Calculated properties

DFT (PBE) run on Janus PtSSe (remark: doubtful) finished: DOS within ~0.2 eV of E_F = 0.145 states/eV per atom
optB88-vdW run on tetragonal BaFe2As2, under uniaxial strain of -0.8% in the [001] direction finished: DOS within ~0.2 eV of E_F = 0.592 states/eV per atom
DFT (PBEsol) run on orthorhombic HfGe2 (space group Cmcm, no. 63), biaxially strained by +0.5% in the (001) plane finished: DOS within ~0.2 eV of E_F = 0.268 states/eV per atom, strain-induced change in total energy = 0.519 meV/atom, mean biaxial stress (tension positive) = 1.058 GPa
SCAN run on MgSnGe2Sb4 (space group Cm), +3% uniaxial strain along [010] finished: DOS within ~0.2 eV of E_F = 0.383 states/eV per atom
PW91 run on hexagonal LaFe3Pb2 (space group P6/mmm, no. 191), under 3 GPa pressure finished: DOS within ~0.2 eV of E_F = 1.090 states/eV per atom, spin polarization P close to the Fermi level = -19.39 %, highest spin magnetic moment among all atomic sites = 2.193 μ_B
DFT (LDA) run on VNi3Te8, two-dimensional (2D) nanosheet, in-plane ε_xx = ε_yy = +1.5% finished: DOS within ~0.2 eV of E_F = 0.728 states/eV per atom, spin polarization P close to the Fermi level = 24.25 %, highest spin magnetic moment among all atomic sites = 1.238 μ_B
DFT (PBE) run on YbZrWO6 (space group P4mm) finished: DOS within ~0.2 eV of E_F = 0.659 states/eV per atom
DFT (LDA) run on HfTiSe4, two-dimensional (2D) nanosheet (remark: doubtful) finished: DOS within ~0.2 eV of E_F = 0.183 states/eV per atom
DFT (LDA) run on CoI2 (space group R-3m), at 3 GPa finished: DOS within ~0.2 eV of E_F = 0.713 states/eV per atom, mean carrier speed at the Fermi energy = 3.161 10⁵ m/s, spin polarization P close to the Fermi level = 74.96 %, highest spin magnetic moment among all atomic sites = 0.871 μ_B
r2SCAN+D3(BJ) run on In2Te3, two-dimensional (2D) nanosheet, in-plane ε_xx = ε_yy = +2.25% (remark: doubtful) finished: DOS within ~0.2 eV of E_F = 0.267 states/eV per atom
DFT (PBE) run on β-FeB (space group Pnma) finished: DOS within ~0.2 eV of E_F = 0.799 states/eV per atom, spin polarization P close to the Fermi level = -71.62 %, highest spin magnetic moment among all atomic sites = 1.234 μ_B [experimental value: ordered moment = 1.1 μB (for Fe, 4 K, magnetisation)]
DFT (PBEsol) run on cubic Ta (space group Im-3m, no. 229) finished: DOS within ~0.2 eV of E_F = 1.294 states/eV per atom, mean carrier speed at the Fermi energy = 6.195 10⁵ m/s
AM05 run on orthorhombic MoCo2B4 (space group Immm, no. 71), biaxially strained by +1.5% in the (010) plane finished: DOS within ~0.2 eV of E_F = 0.267 states/eV per atom, strain-induced change in total energy = 6.987 meV/atom, mean biaxial stress (tension positive) = 9.288 GPa
DFT (PBE) run on orthorhombic CuHfTiBi3 (space group Pmm2, no. 25), strained +2.25% in shear between [001] and [100] finished: DOS within ~0.2 eV of E_F = 0.703 states/eV per atom
DFT (LDA) run on hexagonal WSbCl (space group P-6m2, no. 187) finished: DOS within ~0.2 eV of E_F = 0.744 states/eV per atom
DFT (LDA) run on trigonal IrCoNiAl3 (space group P3m1, no. 156) finished: DOS within ~0.2 eV of E_F = 0.637 states/eV per atom, highest spin magnetic moment among all atomic sites = 0.000 μ_B
revTPSS run on cubic NbCo2 (space group Fd-3m, no. 227) finished: DOS within ~0.2 eV of E_F = 1.559 states/eV per atom
optB88-vdW run on Ni3IrGe2Si2 (space group I4mm) finished: DOS within ~0.2 eV of E_F = 0.236 states/eV per atom
DFT (PBEsol) run on monoclinic W2Mo5 (space group C2/m, no. 12), under uniaxial strain of -0.5% in the [001] direction finished: DOS within ~0.2 eV of E_F = 0.567 states/eV per atom, strain-induced change in total energy = 0.449 meV/atom, longitudinal stress in uniaxial tension (+) or compression (−) = -1.738 GPa
optB88-vdW run on trigonal CdGePCl (space group P3m1, no. 156), at the lattice parameters of CdSnPCl finished: DOS within ~0.2 eV of E_F = 0.282 states/eV per atom
SCAN run on BaFe2PAs (space group I4mm), +1.5% biaxial strain in the (110) plane finished: DOS within ~0.2 eV of E_F = 0.547 states/eV per atom, strain-induced change in total energy = 4.705 meV/atom, mean biaxial stress (tension positive) = 2.755 GPa
DFT (PBE) run on TiMoPt2Ni2 (space group C2/m), +1% biaxial strain in the (001) plane finished: DOS within ~0.2 eV of E_F = 0.787 states/eV per atom, strain-induced change in total energy = 2.119 meV/atom, mean biaxial stress (tension positive) = 2.696 GPa
DFT (PBE) run on trigonal CrVBi2 (space group P-3m1, no. 164), biaxially strained by +0.8% in the (0001) plane finished: DOS within ~0.2 eV of E_F = 0.895 states/eV per atom, spin polarization P close to the Fermi level = 57.07 %, highest spin magnetic moment among all atomic sites = 3.004 μ_B
DFT (r2SCAN) run on Pd3IrPt2Ge3 (space group Pm), -3% biaxial strain in the (010) plane finished: DOS within ~0.2 eV of E_F = 0.263 states/eV per atom, mean biaxial stress (tension positive) = -7.335 GPa
rev-vdW-DF2 run on Sn2GeSi7 (space group R3m), +3% biaxial strain in the (0001) plane finished: DOS within ~0.2 eV of E_F = 0.035 states/eV per atom, strain-induced change in total energy = 19.77 meV/atom, mean biaxial stress (tension positive) = 4.238 GPa
SCAN run on tetragonal RhCuAl4 (space group P4/mmm, no. 123), under 12 GPa pressure finished: DOS within ~0.2 eV of E_F = 0.403 states/eV per atom
DFT (PBEsol) run on cubic V6CoNi (space group Pm-3, no. 200), under uniaxial strain of +2% in the [001] direction finished: DOS within ~0.2 eV of E_F = 1.063 states/eV per atom, strain-induced change in total energy = 5.081 meV/atom, longitudinal stress in uniaxial tension (+) or compression (−) = 6.812 GPa
LAK run on Nb3AlC2N2 (space group Cm) finished: DOS within ~0.2 eV of E_F = 0.334 states/eV per atom
PW91 run on MnAl2B6 (space group C2/m) finished: DOS within ~0.2 eV of E_F = 0.250 states/eV per atom, spin polarization P close to the Fermi level = 4.61 %, highest spin magnetic moment among all atomic sites = 2.383 μ_B
DFT (PBEsol) run on trigonal AgPd2AuIn2 (space group P3m1, no. 156), biaxially strained by +0.8% in the (11-20) plane finished: DOS within ~0.2 eV of E_F = 0.388 states/eV per atom, strain-induced change in total energy = 1.202 meV/atom, mean biaxial stress (tension positive) = 1.362 GPa
DFT (PBEsol) run on cubic SrRuO3 finished: DOS within ~0.2 eV of E_F = 0.593 states/eV per atom, spin polarization P close to the Fermi level = 8.36 %, highest spin magnetic moment among all atomic sites = 0.982 μ_B [experimental value: SrRuO3 (Pnma): ordered moment = 1.4 μB (for Ru, neutron powder diffraction)]
DFT (PBEsol) run on rhombohedral Ti4VN5 (space group R-3m, no. 166), biaxially strained by +2.25% in the (11-20) plane finished: DOS within ~0.2 eV of E_F = 0.477 states/eV per atom, strain-induced change in total energy = 17.15 meV/atom, mean biaxial stress (tension positive) = 13.09 GPa